compound, space group, system, theory, remark, result, measured
yttrium silver telluride YAgTe2, "P-421m, No. 113", -, DFT (r2SCAN), -, density 6.27 g/cm3; decomposition energy (negative if stable) 5 meV atom⁻¹; cohesive energy of the solid 3.98 eV per atom, "density = 6.45 g/cm³ (tetragonal, AgGdTe2 type, X-ray)"
bismuth iron gallium oxide Bi2FeGaO6, "P1, No. 1", -, r2SCAN+U, -, shear modulus 46 GPa; Young modulus 116 GPa, -
ruthenium iridium beryllium silicide RuIr3BeSi2, "Pnma, No. 62", -, DFT (r2SCAN), -, formation energy per atom -0.64 eV per atom, -
Mg30CoTiO32, P4/mmm, -, r2SCAN+U, -, r2SCAN+U BTE phonon MFP at 50% thermal conductivity accumulation at 300 K 235.8 nm; four-phonon scattering fraction for heat-carrying modes at 300 K from the Boltzmann transport equation with r2SCAN+U 3.0 %; r2SCAN+U isotope effect P = κ_pure/κ_nat − 1 on the lattice thermal conductivity at 300 K 3.3 %, -
Ag7NbS6, Pc, -, hybrid DFT (HSE06), -, atomic volume 22.1 Å3/atom, volume = 20.50 Å³/atom (diffraction)
copper oxide CuO, "P42/mmc, No. 131", -, r2SCAN+U, -, magnetic moment per atom 0.00 Bohr magnetons per atom, -
intermetallic ScCoAl2, "Cmcm, No. 63", -, DFT (r2SCAN), -, shear modulus 59 GPa; Young modulus 152 GPa, -
In2SeS, "Cc, No. 9", -, r2SCAN+rVV10, -, formation energy per atom -0.66 eV per atom, -
SiSe2, P-3m1, (0001) surface, r2SCAN+rVV10, -, ionization energy 5.95 eV, -
cesium silver cadmium telluride CsAgCdTe2, "Pnma, No. 62", -, HSE06+D3, -, atomic volume 31.4 Å3/atom, -
CuBS2, I-42d, -, DFT (r2SCAN), -, atomic volume 14.1 Å3/atom, -
Sr2NiWO6, I4/m, -, r2SCAN+U, -, density 6.94 g/cm3; decomposition energy (negative if stable) -33 meV atom⁻¹, "Sr2NiWO6 (tetragonal double perovskite, I4/m): density = 6.97 g/cm³ (powder, nanostructure, 292 K, X-ray density, nanocrystalline, 49 nm crystallites, XRD Rietveld refinement)"
CrLaOS2, "Pnma, No. 62", -, Boltzmann equation in r2SCAN, -, wave-like tunneling fraction of the lattice thermal conductivity at 300 K from the Boltzmann transport equation with r2SCAN 2.00 %; mean relative spectral width of the phonon modes at 300 K from Boltzmann transport theory at the r²SCAN level 0.90 %, -
cesium copper oxide CsCuO, "P21/c, No. 14", -, r2SCAN+U, -, magnetic moment per atom 0.00 Bohr magnetons per atom, -
Ni6Dy3CaP6O2, "Pmma, No. 51", -, "Meep, on r2SCAN", -, polarization extinction ratio (PER) of the wire grid at 193 nm 33.6 dB; WGP transmission T (λ = 193 nm) 27 %, -
intermetallic Li2Cu3Al, "P63/mmc, No. 194", -, DFT (r2SCAN), -, atomic volume 13.9 Å3/atom, -
gadolinium copper manganese oxide Gd2CuMnO6, "P21/c, No. 14", -, r2SCAN+U, -, density 7.78 g/cm3; decomposition energy (negative if stable) 30 meV atom⁻¹; total DOS at the Fermi energy 0.05 per eV per atom, -
Mn2Co4GeSi, R-3m, -, DFT (r2SCAN), -, formation energy per atom -0.38 eV per atom, -
Ba6Sr3Pb3Cu6Sn6Sb2S32, R3, element: Sb, "r2SCAN, calibrated", -, IS (121Sb) 2.00 mm/s, -
BiLuTeO6, "P212121, No. 19", -, DFT (r2SCAN), -, shear modulus 55 GPa, -
Au3Ge2Si3P6, I-43m, temperature: 300, Boltzmann equation in the hybrid HSE06, -, "average lattice thermal conductivity at 300 K (HSE06) 0.49 W/mK; phonon thermal conductivity κph in the direction where it is lowest, from the Boltzmann equation with HSE06 at 300 K 0.49 W/mK; κL anisotropy (max/min) at 300 K from the HSE06 phonon BTE 1.00; mean fractional phonon linewidth ⟨Γ/ω⟩ at T = 300 K from HSE06 7.7 %; ratio of coherences' conductivity κC to total lattice thermal conductivity at 300 K (Boltzmann equation, HSE06) 46.46 %", -
Na2WMoO6, Fm-3m, -, DFT (r2SCAN), -, atomic volume 11.6 Å3/atom, -
Y6SbS6, "R-3, No. 148", -, "r2SCAN, for the best-conducting or the mean polarisation", -, energy of the lowest-lying plasmon mode for the most conducting or the mean polarization 1.77 eV, -
Ca2TeBr2, "P-3m1, No. 164", -, HSE06+D3, -, calculated Eg (direct) 4.14 eV; density 3.95 g/cm3; decomposition energy (negative if stable) 14 meV atom⁻¹, -
Na2InAlSn4, Cc, (10-1) surface, r2SCAN+rVV10, perhaps lowered by a distortion, surface energy 0.69 J/m², -
Sc4PdBaNa2K6O12, "P-1, No. 2", -, DFT (r2SCAN), -, formation energy per atom -2.40 eV per atom, -
delafossite GaCuO2, -, -, "PBEsol, quasi-harmonic to first order", -, "average linear thermal expansion coefficient at 300 K (PBEsol) 7.2 ppm/K; average linear thermal expansion coefficient from 300 to 1000 K calculated with PBEsol 8.7 ppm/K; Grüneisen γ (PBEsol, 300 K) 1.13; αV BT (300 K, PBEsol) 3.32 MPa/K", -
Ge7As7P24, P-1, -, r2SCAN+rVV10, -, atomic volume 21.7 Å3/atom, -
barium nickel telluride BaNiTe2, "Cmcm, No. 63", -, DFT (r2SCAN), -, magnetic moment per atom 0.00 Bohr magnetons per atom, -
ZnIr2Fe2Ti2Si, "P4mm, No. 99", -, "r2SCAN, harmonic", -, one-dimensional root-mean-square displacement of zinc at 298 K from r2SCAN 0.061 Å, -
VCoAs, F-43m, -, DFT (r2SCAN), -, density 7.35 g/cm3; decomposition energy (negative if stable) 69 meV atom⁻¹; cohesive energy of the solid 4.46 eV per atom; total DOS at the Fermi energy 0.80 per eV per atom, -
Al5C3N, "P63/mmc, No. 194", -, perturbation theory (r2SCAN), -, ion-clamped dielectric constant passed to AMSET 6.5, -